compound	symmetry	case	functional	volume per atom [A^3/atom]	observed
rock-salt GaN	Fm-3m	-	r²SCAN	9.5	GaN (P63mc): volume = 11.52 Å³/atom (diffraction)
ordered W0.25Mo0.75Te2	Pmm2	-0.8% biaxial strain parallel to (010)	rev-vdW-DF2	25.1	-
PtSn4	Ccce	-	PET-MAD-S 1.6 (machine-learned potential)	24.0	volume = 23.39 Å³/atom (diffraction)
GaAlO3	R3c	+2.4% biaxial strain in the (0001) plane	PBEsol	9.4	-
rock-salt TiN	Fm-3m	-3% biaxial strain in the (001) plane	optB86b-vdW	9.0	unstrained TiN (Fm-3m): volume = 9.51 Å³/atom (diffraction)
NbW2Ge3Si3	I4mm	-	PBEsol	14.4	-
Hf3SnO8	P-4m2	-	PBE	11.4	-
TaNi3	Pmmn	-	r²SCAN	12.0	volume = 12.22 Å³/atom (diffraction)
Cu2STe	P3m1	-	PET-OMAD-S (machine-learned potential)	20.2	-
GeSi2	Imm2	+1.6% biaxial strain parallel to (001)	Tersoff (force field)	21.2	-
Zn2Ge3Sn3O8	P4mm	-	LDA	14.8	-
ordered Si0.5Ge0.5	Ama2	[100] axis strained uniaxially by -1.6%	GFN1-xTB (tight binding)	22.9	-
L12 CoPd3	-	-	SevenNet-l3i5 (machine-learned potential)	14.5	-
hcp Cu	P6_3/mmc	+1.2% biaxial strain parallel to (11-20)	PBE	12.0	unstrained Cu (Fm-3m): volume = 11.79 Å³/atom (293 K, diffraction)
Li2BaSrH6	P4/mmm	-	PET-MAD-S 1.6 (machine-learned potential)	11.9	-
PdSn4	Ccce	-	PBE	24.7	volume = 23.55 Å³/atom (diffraction)
VCo6Ge3Si3	P6mm	-	PET-OMat-S (machine-learned potential)	12.3	-
K2SnBr3I3	Fmm2	-	PET-MAD-S 1.6 (machine-learned potential)	37.9	-
Hg2Zn3SeTe4	Imm2	-	PET-MAD-S 1.6 (machine-learned potential)	30.0	-
Ca2TiMoO6	Fm-3m	-	SevenNet-l3i5 (machine-learned potential)	12.4	-
Ta2PdS6	C2/m	-	PBE+D3(BJ)	18.7	volume = 19.25 Å³/atom (diffraction)
InAuAl2P4	Pmm2	-	GFN1-xTB (tight binding)	22.6	-
m-HfO2	-	under 9 GPa	PBEsol	10.7	HfO2 (P21/c) at ambient pressure: volume = 11.53 Å³/atom (diffraction)
HfTi2N3	P-3m1	-	r²SCAN	10.2	-